- WTeO$_6$ (Fm$\bar{3}$m, cubic): MACE-MPA-0 (machine-learned potential) cell volume per atom 14.1 Å^3/atom
- AlSb (aluminium antimonide), external pressure of 4.5 GPa: DFT (r2SCAN) calculated E$_g$ 1.41 eV; vs measured: AlSb (F-43m) at ambient pressure: band gap 1.6 eV